Calculated properties

| compound | space group | method | volume per atom [Å^3/atom] | observed |
|---|---|---|---|---|
| MgFeRh4Zn2 | P4/mmm, tetragonal | DFT (r2SCAN) | 13.6 | - |
| Ca2Cu3Al2 | C2/m | DFT (r2SCAN) | 19.6 | - |
| CaSc2S4 | Fd-3m, cubic | DFT (r2SCAN) | 23.9 | CaSc2S4 (Pnma): volume 20.63 Å³/atom (diffraction) |
| Ni4Cu4Ga | I4/mmm, tetragonal | DFT (r2SCAN) | 11.2 | - |
| Ba2InF8 | C2/m, monoclinic | DFT (r2SCAN) | 15.2 | - |
| Ra2NpO2(PO4)2 | C2/m, monoclinic | r²SCAN+U | 16.5 | - |
| ScPtAuIn | F-43m, cubic | DFT (r2SCAN) | 18.3 | - |
| Li6HgI8 | Fm-3m, cubic | r²SCAN+rVV10 | 28.6 | - |
| Zr2TiCu | P4/mmm | DFT (r2SCAN) | 18.7 | - |
| SiCl2 | Pnma, orthorhombic | r²SCAN+rVV10 | 27.2 | SiCl2 (C2/c): volume 30.35 Å³/atom (293 K, diffraction) |
| C14H13BN6ORuS | P-1, triclinic | r²SCAN+rVV10 | 10.7 | - |
| MgAg14Ge | Amm2, orthorhombic | DFT (r2SCAN) | 17.4 | - |
| CaZnPI | R-3m, rhombohedral | r²SCAN+rVV10 | 25.7 | - |
| BaCaGa2 | Pnma | DFT (r2SCAN) | 32.1 | - |
| Cs3AcNb2O8 | P-3m1, trigonal | DFT (r2SCAN) | 22.3 | - |
| YTaFe2 | P4/mmm | DFT (r2SCAN) | 17.7 | - |
| Y2CuGa2 | C2/m | DFT (r2SCAN) | 20.9 | - |
| BaTcO4 | I41/a, tetragonal | DFT (r2SCAN) | 16.8 | - |
| Sr6Ga5N | R-3c, rhombohedral | DFT (r2SCAN) | 27.6 | - |
| CaIn3Ga | C2/m, monoclinic | DFT (r2SCAN) | 25.1 | - |
| Sc2ZnAl3 | Fmmm, orthorhombic | DFT (r2SCAN) | 18.0 | - |
| Nd4MgIr | F-43m, cubic | DFT (r2SCAN) | 29.6 | - |
| Yb | P63/mmc | DFT (r2SCAN) | 34.9 | Yb (Fm-3m): volume 41.28 Å³/atom (diffraction) |
| TaWGe | P-62m, hexagonal | DFT (r2SCAN) | 15.9 | - |
| HfPd8Al2 | Immm, orthorhombic | DFT (r2SCAN) | 15.4 | - |
| Mg7Ga5Sn | Imm2, orthorhombic | DFT (r2SCAN) | 20.5 | - |
| MnFe2 | I41/amd | DFT (r2SCAN) | 12.8 | - |
| Li2BaNpF8 | C2, monoclinic | r²SCAN+U | 14.1 | - |
| Y3Pd2Au | P4/mmm, tetragonal | DFT (r2SCAN) | 22.0 | - |
| La2CdIn5 | I4/mmm, tetragonal | DFT (r2SCAN) | 26.9 | - |
| Ba6SbP2I3 | C2/m, monoclinic | r²SCAN+rVV10 | 41.7 | - |
| CaMgSnAs2 | Cmc21, orthorhombic | r²SCAN+rVV10 | 25.8 | - |